When Li2IrBr2Cl4 (P-1) (-1% biaxial strain in the (001) plane) is calculated with rev-vdW-DF2, the near-Fermi-level density of states (DOS, window half-width ≈ 0.2 eV) is 0.790 states/eV per atom, the strain energy per atom is 0.988 meV atom⁻¹ and the mean in-plane stress σ∥ (positive = tensile) is -0.601 GPa.
When PtCu6Ge (P-6m2) is calculated with PBEsol, the near-Fermi-level density of states (DOS, window half-width ≈ 0.2 eV) is 0.293 states/eV per atom.
When carbon ditelluride (P6_3/mmc) is calculated with LDA, the near-Fermi-level density of states (DOS, window half-width ≈ 0.2 eV) is 0.533 states/eV per atom.
We ran r²SCAN on LaZnAl2Ge (I4mm) and found that its near-Fermi-level density of states (DOS, window half-width ≈ 0.2 eV) is 0.490 states/eV per atom.
When Re2S2SeTe (Pm) is calculated with r²SCAN+rVV10, the near-Fermi-level density of states (DOS, window half-width ≈ 0.2 eV) is 0.304 states/eV per atom.
We ran HSE03 on gamma-Cu3Sn (Fm-3m) (at 16 GPa) and found that its near-Fermi-level density of states (DOS, window half-width ≈ 0.2 eV) is 0.161 states/eV per atom and its mean magnitude of the group velocity on the Fermi surface is 15.46 10⁵ m/s.
We ran SCAN on CoPt (P-3m1) and found that its near-Fermi-level density of states (DOS, window half-width ≈ 0.2 eV) is 0.714 states/eV per atom, its mean magnitude of the group velocity on the Fermi surface is 4.577 10⁵ m/s, its degree of spin polarisation around EF is -50.65 % and its maximum site-projected spin moment is 2.080 μB. Experimentally, CoPt (P4/mmm) has an ordered moment of 1.7 μB (powder, for Co, neutron diffraction).
We ran WC on AuSn (R-3m) and found that its near-Fermi-level density of states (DOS, window half-width ≈ 0.2 eV) is 0.430 states/eV per atom, its mean magnitude of the group velocity on the Fermi surface is 13.41 10⁵ m/s and its ΔE relative to P4/mmm is -99.42 meV atom⁻¹.
We ran WC on Ru5Au (P4/mmm) (on the lattice of Pt5Au) and found that its near-Fermi-level density of states (DOS, window half-width ≈ 0.2 eV) is 1.256 states/eV per atom.
We ran GW (G0W0@PBEsol) on PbO2 (Fm-3m) (at 3 GPa) and found that its near-Fermi-level density of states (DOS, window half-width ≈ 0.2 eV) is 0.265 states/eV per atom and its mean magnitude of the group velocity on the Fermi surface is 2.240 10⁵ m/s.
We ran HSE06+D3(BJ) on P (R-3m) (started as C2/m) and found that its near-Fermi-level density of states (DOS, window half-width ≈ 0.2 eV) is 0.095 states/eV per atom.
We ran HSE06 on NbRuSi (P-62m) (on the lattice of HfRuSi) and found that its near-Fermi-level density of states (DOS, window half-width ≈ 0.2 eV) is 0.522 states/eV per atom.
When W2MnRu3 (P4/mmm) is calculated with WC (remark: not the ground state), the near-Fermi-level density of states (DOS, window half-width ≈ 0.2 eV) is 0.998 states/eV per atom and the degree of spin polarisation around EF is 0.78 %.
We ran LDA on CdV2S6 (C2/m) (remark: doubtful) and found that its near-Fermi-level density of states (DOS, window half-width ≈ 0.2 eV) is 0.452 states/eV per atom.
We ran r²SCAN on K2TiN2 (P-3m1) and found that its near-Fermi-level density of states (DOS, window half-width ≈ 0.2 eV) is 0.456 states/eV per atom.
When rhombohedral bismuth (+2% biaxial strain in the (10-10) plane) is calculated with r²SCAN+D3(BJ), the near-Fermi-level density of states (DOS, window half-width ≈ 0.2 eV) is 0.087 states/eV per atom.